Computed values

compound  space group  case  theory  result  measured
Zr6N5  C2/m  -  r2SCAN meta-GGA  heat of formation -1.79 eV per atom  -
Li2SrTa2O7  I4/mmm  -  the study of doping limits (r²SCAN, against HSE06's band edges)  Fermi-level limit for hole doping, measured upward from the top of the valence band 1.72 eV  -
Ag2SiSeS2  Cmc21  neutral Ag vacancy  r²SCAN+rVV10  net magnetic moment of the vacancy supercell relative to the pristine supercell 0.00 μB  -
Cu4Hg8Ga3NbS16  I-4  -  r2SCAN meta-GGA  maximum local magnetic moment 0.89 μB; μ_0M 0.00 T; energy change from FM to the most stable non-FM ordering -16 meV per magnetic atom  -
Ba2ZnSi2O7  C2/c  -  r²SCAN+rVV10  magnetization M 0.00 μB per atom  -
Ca3Rh4Sn4  I-43m  (100) surface  r2SCAN meta-GGA  surface energy σ 1.19 J/m2  -
ordered Mg0.25Cd0.75S  P-43m  In incorporated on the Cd sublattice (In_Cd)  the study of a defect (r²SCAN+rVV10, against HSE06's band edges)  defect formation energy at mid-gap under the most favorable growth conditions -0.49 eV  -
Sn3WO6(001) slab  C2/c  -  r2SCAN meta-GGA  E_vac − E_VBM 6.19 eV  -
YMoN3  C2/c  -  r²SCAN+rVV10  volume per atom 14.4 Å³ per atom  -
Gd3MgO(100) slab  Pm-3m  -  r2SCAN meta-GGA  surface energy σ 0.96 J/m2  -
La3Sb2Te  Immm  -  DFT (PBEsol)  surface energy γ of the lowest-energy face in its most stable termination 0.55 J/m2; WF of the most easily formed facet in its most stable termination 3.33 eV  -
anhydrite (calcium sulfate)  Cmcm  -  r²SCAN for the defects, against the other code's G0W0 band edges  p-type pinning level above the G0W0 valence band edge 1.71 eV; n-type Fermi-level limit below the G₀W₀ conduction band edge 2.90 eV  -
KSnAs  P63mc  -  r2SCAN meta-GGA  volume per atom 31.6 Å³ per atom  volume 31.13 Å³/atom (diffraction)
Cu2CdSiSe2S2  C2  -  HSE06 hybrid DFT  calculated minimum direct band gap 1.88 eV  -
Li5AlSi2O8  C2  -  r²SCAN+rVV10  heat of formation -2.81 eV per atom  -
Fe3Co4Si  I4/mmm  -  r2SCAN meta-GGA  magnetization M 1.97 μB per atom  -
CsRuS2  C2/c  -  r2SCAN meta-GGA  volume per atom 29.4 Å³ per atom  -
TiTa4S10  C2/m  -  r2SCAN meta-GGA  volume per atom 20.4 Å³ per atom  -
LiPd2Tl(112) slab  I4/mmm  -  r2SCAN meta-GGA  H adsorption energy (r2SCAN) -0.58 eV; S adsorption energy (r2SCAN) -1.225 eV; E_ads(H) − E_ads(S) (r2SCAN) 0.64 eV  -
Ba24CoMo7O48  P-1  -  r2SCAN meta-GGA  density 6.20 g/cm3; energy above the convex hull of competing phases 19 meV atom⁻¹; atomisation energy per atom 5.59 eV per atom  -
Y2FeCo2  Immm  -  r2SCAN meta-GGA  heat of formation -0.08 eV per atom  -
MgVO3  Cmcm  transition: Néel  HSE06 fit to orders  T_N^MF (HSE06, energy mapping) 12 K; paramagnetic Curie temperature θ_p by energy-mapping analysis with HSE06 8 K; width of the magnon spectrum from mapping HSE06 energies of magnetic orders onto a spin model 13 meV; magnon velocity from HSE06 energy mapping 0.9 km s⁻¹  -
ordered Hf0.75Ti0.25N(01-15) slab  R-3m  -  r2SCAN meta-GGA  work function 3.03 eV  -
Zn3Al2Te6  C2  -  r2SCAN meta-GGA  heat of formation -0.56 eV per atom  -